Simulation summary

HSE06 hybrid DFT gives substitutional strontium on the potassium site (SrK) in GeKRbZn in Amm2 (on 1 of 8 sublattice sites) a theoretical widest gap near the Fermi level of 0.338 eV, a net spin moment of the cell of 1 μB and a largest spin moment on one atom of 0.047 μB. r2SCAN meta-GGA gives a neutral gold antisite on the gallium site (AuGa) (site 1 of 3) in AuGa₃Ni₄ in P4/mmm (simulation box of 32 atoms) a density of states within about 0.4 eV of the Fermi level of 0.470 states/eV per atom. r2SCAN meta-GGA predicts that Co₂Hf₃Zn₃ in P31m has a lattice constant a of 6.770 Å and a lattice constant c of 3.229 Å. CAM-B3LYP predicts that neutral lithium in an interstitial position (Liᵢ) in AsH₂MnO₅ in C2/c (simulation box of 36 atoms) (remark: not the ground state) has a theoretical gap between filled and empty levels of 3.426 eV, a net spin moment of the cell of 17 μB and a largest spin moment on one atom of 4.209 μB. r2SCAN meta-GGA predicts that Au₄Co₄Hf₇Ti in Cm has a mean distance from Hf to its 6 nearest neighbours of 2.732 Å and a mean distance from Ti to its 6 nearest neighbours of 2.707 Å. HISS gives a (100)-oriented surface of SSn in I4/m (11.1-Å-thick slab) a theoretical smallest direct gap of 2.371 eV. As measured, bulk SSn (Pnma) has a smallest direct gap of 1.23 eV (20 K, photoreflectance). DFT (PBEsol) predicts that GeRu₂Si in P2₁ has a shear modulus (Hill average) of 99.29 GPa, a Young's modulus (Hill average) of 257.8 GPa, a Poisson's ratio (Hill average) of 0.298, a longitudinal speed of sound in a polycrystal of 6.088 km/s, a transverse speed of sound in a polycrystal of 3.265 km/s and an elastic Debye temperature of 455.9 K. r2SCAN meta-GGA gives Pb substituting for Si (5-fold site) in Mg5Si3 in I4/mcm (4.17% Pb) a density of states within about 0.4 eV of the Fermi level of 0.308 states/eV per atom.